| Crystal | Space group | System | experiment | Functional | Remark | Result |
|---|---|---|---|---|---|---|
| KCu$_3$Se$_2$ | C2/m, No. 12 | - | - | r2SCAN+rVV10, averaged at 300 K | - | average effective mass of holes 0.67 m_0 |
| NaAuF$_4$ | I4/mcm, No. 140 | - | density 5.88 g/cm³ (KBrF4 type, powder, X-ray density) | r2SCAN | - | volumetric mass density 5.98 g/cm³; energy relative to competing phases -98 meV per atom; E$_{coh}$ per atom 3.25 eV atom⁻¹ |
| KSn(OH)$_3$ | R3, No. 146 | - | - | r2SCAN+rVV10 | - | volumetric mass density 2.50 g/cm³; energy relative to competing phases 125 meV per atom; E$_{coh}$ per atom 3.77 eV atom⁻¹ |
| Nb$_2$O$_5$ | Fmm2, No. 42 | - | Nb2O5 (phase not stated): formation enthalpy -463.2 kcal/mol (298 K) | r2SCAN | - | formation enthalpy -2.87 eV atom⁻¹ |
| H$_2$O | Cmc2$_1$, No. 36 | - | density 0.93 g/cm³ (ice XI, 5 K); H2O (ice, P63/mmc): cohesive energy 977.22 kJ/mol (270 K, enthalpy of atomisation from thermochemical data) | r2SCAN+rVV10 | - | volumetric mass density 1.01 g/cm³; energy relative to competing phases -343 meV per atom; E$_{coh}$ per atom 3.57 eV atom⁻¹ |
| 2H-LiNbS$_2$ | - | - | - | r2SCAN+rVV10 | - | highest hole effective mass in any crystal direction 0.63 m_0; splitting between the top two valence bands at the VBM 1.01 eV; smallest vertical gap to the next band up among states near the conduction band edge 0.48 eV; minimum energy spacing between the highest and second-highest valence bands near the band edge 0.67 eV; splitting between the spin-up and spin-down conduction band minima 0.00 eV; magnitude of the exchange splitting of the valence band edge 0.00 eV |
| NaBO$_2$ | P2$_1$/c, No. 14 | - | NaBO2 (R-3c): volume 11.08 Å³/atom (diffraction) | r2SCAN | - | average volume per atom 12.8 Å^3/atom |
| Hf$_2$N$_2$Se | Immm, No. 71 | - | - | r2SCAN | without LO-TO splitting | highest-frequency Γ mode without LO–TO splitting 677 cm⁻¹ |
| PtZrSe$_4$ | R-3m, No. 166 | - | - | r2SCAN+rVV10 | - | formation enthalpy -0.99 eV atom⁻¹ |
| NaBrCl$_2$ | R-3m, No. 166 | - | - | r2SCAN | - | average volume per atom 29.9 Å^3/atom |
| NaCa$_3$Pd$_4$N$_4$ | P4/mmm, No. 123 | - | - | r2SCAN+rVV10 | - | volumetric mass density 5.42 g/cm³; energy relative to competing phases 144 meV per atom; E$_{coh}$ per atom 4.18 eV atom⁻¹; N(E$_F$) 0.42 per eV per atom |
| ZnBe2S3 | Cc | - | - | perturbation theory (r2SCAN) | - | ε$_∞$ used in AMSET 5.1 |
| MgTiO$_2$ | R3m, No. 160 | temperature: 300 | - | Boltzmann equation in r2SCAN | - | average κ$_L$ (r2SCAN, 300 K) 44.2 W/(m·K) |
| Pb4CdTe5 | R-3m | - | - | r2SCAN+rVV10 | - | volumetric mass density 8.00 g/cm³; E$_{coh}$ per atom 3.09 eV atom⁻¹ |
| KSbO$_2$ | C2/c, No. 15 | - | - | r2SCAN | - | electron density-of-states effective mass 0.66 m_0; effective electron mass m$_n$* in the direction of lowest mass 0.53 m_0; largest principal value of the conduction-band effective mass tensor 0.97 m_0; splitting between the lowest and next conduction bands at the conduction band minimum 1.75 eV; density of states effective mass of holes m$_{dh}$ 4.58 m_0; m$_h$* along the lightest direction 0.87 m_0 |
| LuB$_4$ | P4/mbm, No. 127 | - | - | r2SCAN | - | shear elastic modulus 132.9 GPa; Young's modulus of elasticity 322 GPa |